Simulation summary

crystal & space group & case & method & result & expt. \\
\hline
MnCo5Al4 & P4/mmm & (110) surface & RPBE & RPBE-calculated nitrogen adsorption energy ΔE_N* -1.16 eV & - \\
Zn$_{3}$Ti$_{3}$N & No. 227 & species: O2 & DFT (r2SCAN) & energy released on O$_{2}$ uptake 9.56 eV per molecule; first-step O$_{2}$ uptake by mass 6.4 % & - \\
Ba$_{3}$Ge$_{2}$B$_{6}$O$_{16}$ & No. 2 & - & DFT (r2SCAN) & G 43 GPa; Young's modulus of elasticity 111 GPa & - \\
In$_{4}$BiSe$_{3}$ & No. 139 & - & r2SCAN+rVV10 & mass density 7.19 g cm⁻³; energy above the convex hull of competing phases 66 meV/atom; cohesive energy E$_{c}$ 3.09 eV atom⁻¹; N(E$_{F}$) 0.34 per eV per atom & - \\
CuGdO$_{3}$ & No. 167 & - & hybrid DFT (HSE06) & calculated band gap E$_{g}$ 2.08 eV & - \\
Nb9VO25 & I-4 & Zr on V's site & the study of a defect (r2SCAN, against HSE06's band edges) & E$_{f}$(defect) at E$_{F}$ = (E$_{V}$ + E$_{C}$)/2 for the most favorable chemical potentials 1.96 eV & - \\
Sc$_{4}$SbTe$_{4}$ & No. 12 & - & r2SCAN+rVV10 & surface energy for the energetically favored orientation and termination 0.48 J/m^2; work function of the most stable termination of the lowest-energy surface 4.34 eV & - \\
CdBi$_{2}$S$_{4}$ & No. 166 & - & HSE06+D3 & ΔH$_{f}$ -0.48 eV atom⁻¹ & - \\
PtAl35N36 & P3m1 & - & DFT (r2SCAN) & K$_{0}$ 209 GPa & - \\
Cd$_{2}$MgTe$_{3}$ & No. 9 & Hg$_{i}$ defect & the study of a defect (r2SCAN+rVV10, against HSE06's band edges) & E$_{f}$(defect) at E$_{F}$ = (E$_{V}$ + E$_{C}$)/2 for the most favorable chemical potentials 1.34 eV; interstitial E$_{f}$ at E$_{F}$ = E$_{g}$/2 (elemental chemical potential) 1.34 eV & - \\
Bi4Si3O12 & I-43d & interstitial Mg & the study of a defect (r2SCAN, against HSE06's band edges) & E$_{f}$(defect) at E$_{F}$ = (E$_{V}$ + E$_{C}$)/2 for the most favorable chemical potentials 2.50 eV; interstitial E$_{f}$ at E$_{F}$ = E$_{g}$/2 (elemental chemical potential) -1.38 eV & - \\
Zn3N2 & Ia-3 & no spin & DFT (r2SCAN) & calculated band gap E$_{g}$ 0.12 eV & Zn3N2 (cubic anti-bixbyite, Ia-3): optical gap = 1.31 eV (film, optical transmittance and reflectance) \\
Sn$_{2}$La$_{4}$O & No. 139 & - & r2SCAN+rVV10 & K$_{0}$ 65 GPa & - \\
Pd$_{20}$Sb$_{7}$ & No. 148 & - & r2SCAN+rVV10 & mass density 11.21 g cm⁻³; energy above the convex hull of competing phases -7 meV/atom; cohesive energy E$_{c}$ 4.47 eV atom⁻¹; N(E$_{F}$) 0.34 per eV per atom & density = 11.3 g/cm³ (rhombohedral, X-ray diffraction) \\
Ga$_{7}$Mg$_{16}$Ag$_{8}$LuTe$_{32}$ & No. 121 & - & HSEsol & ΔH$_{f}$ -0.71 eV atom⁻¹ & - \\
OsGe$_{2}$ (20$\bar{1}$) surface & No. 12 & - & DFT (r2SCAN) & work function φ 4.90 eV & - \\